* Sn3Ge12Pb (P3m1), -0.5% uniaxial strain along [11-20]: DFT (PBEsol) calculated bandgap 0.00 eV
* Pb3Sb2O8 (C2/m, no. 12), +3% isotropic strain within the (001) plane: hybrid DFT (HSE06) calculated bandgap 2.94 eV
* AgMnS2 (R3m, no. 160), constrained to the AgMnSe2 lattice: DFT (PBEsol) calculated bandgap 0.00 eV
* tetragonal lanthanum vanadate (I41/amd, no. 141), +1.5% isotropic strain within the (001) plane: hybrid DFT (HSE06) calculated bandgap 4.69 eV [experimental value: LaVO4 (P21/c): optical gap = 3.4 eV (roughly, from a Tauc plot that assumes an indirect gap, at room temperature, by diffuse reflectance, on a polycrystal)]
* CS2 (P42/mnm): r²SCAN+D4 calculated bandgap 3.20 eV
* Ba2ZnSeO6 (Fm-3m, no. 225), +2.4% strain applied along the [001] axis: hybrid DFT (HSE06) calculated bandgap 1.35 eV
* Hf2WC2N (Imm2, no. 44): LDA (VWN) calculated bandgap 0.00 eV
* ordered Sn0.5Ge0.5S0.5Se1.5 (P21/m, no. 11): r²SCAN+D3(BJ) calculated bandgap 0.42 eV